First-principles data

Within hybrid DFT (HSE06), Pb3SnZn2Rh8Fe2 (I4/mmm, No. 139) (uniaxial strain ∥ [001]: +1.6%, transverse dimensions constant) (remark: doubtful: the run may have ended in a false, metastable or unconverged electronic or spin state) is found to have an electronic density of states near the Fermi level (within about 0.4 eV) of 0.307 states/eV per atom, a near-E_F spin polarization of -31.53 % and a largest local spin magnetic moment μ_spin of 3.652 μ_B.

GeO2 (P21/c) was studied in DSH, where its computed E_gap equals 8.2 eV. When GeO2 (rutile, P42/mnm) is measured, the band gap is 4.68 eV (10 K, optical absorption).

Within PET-MAD-S 1.6 (machine-learned potential), ZnAl2O4 spinel (Fd-3m) (+3.6% biaxial strain in the (111) plane) is found to have an E_strain of 30.85 meV per atom and an average in-plane stress (σ_xx + σ_yy)/2 (tensile > 0) of 13.85 GPa.

MoLi2NaF6 (R-3, No. 148) was studied in DFT (r2SCAN), where its ΔH_f equals -2.9 eV atom⁻¹.

Within DFT (PBEsol), Cd3Zn3S5Se (P1, No. 1) (lattice parameters set to Mg3Zn3S5Se values) is found to have a direction-averaged hole mass m_h (harmonic mean) of 0.365 m_0.

RhTi (P4/mmm, No. 123) (uniaxial strain ∥ [001]: +3%, transverse dimensions constant) was studied in hybrid DFT (HSE06) (remark: doubtful: the average over energy may be far from the value at the Fermi level itself, and can even change the other way), where its electronic density of states near the Fermi level (within about 0.2 eV) equals 0.731 states/eV per atom.

hcp Co (90-degree spiral spin configuration) was studied in DFT-LDA, where its computed E_gap equals 0.0 eV. In experiments on Co (P63/mmc), the band gap is 0 eV (a metal, no gap).

Within DFT (r2SCAN), Y2C electride (R-3m, No. 166) (strained +1.12% in shear between [11-20] and [0001]) is found to have an average nearest-neighbour interatomic distance of 2.485 Å, a distance from carbon to the closest atom in its first coordination shell of 2.485 Å and a maximum distance from C to its first-shell neighbors of 2.489 Å.

CoCdOS (P4/nmm, No. 129) was studied in DFT (r2SCAN), where its lattice parameter a equals 3.834 Å, its lattice parameter c equals 8.696 Å, its ρ_calc equals 5.701 g cm⁻³ and its average nearest-neighbour interatomic distance equals 2.272 Å.

CaAg6Ge2 (P4/mmm) (+2% biaxial strain in the (001) plane) was studied in PET-OMat-S (machine-learned potential), where its E_strain equals 1.825 meV per atom and its average in-plane stress (σ_xx + σ_yy)/2 (tensile > 0) equals 0.668 GPa.

Within PET-MAD-S 1.6 (machine-learned potential), Be3Hg2S3Te2 (I-4m2) is found to have a bulk modulus of 64 GPa.

Within HSE06@PBE, ordered Hf0.5Zr0.5O2 (P-4m2, No. 115) (+2.4% biaxial (001) strain at constant perpendicular cell length) is found to have a computed E_gap of 5.9 eV.